In the lab, Fe0.5Pd0.5 (alloy, Fm-3m) shows a saturation moment per atom of 1.604 μB.
Task: estimate the PBEsol result for iron palladium (FePd) in R-3m.
Answer: total magnetic moment per atom 1.6 Bohr magnetons per atom

Q: What does PBEsol give for ErP in Fm-3m (remark: not the ground state)?
A: The total magnetic moment per atom is 1.4 Bohr magnetons per atom.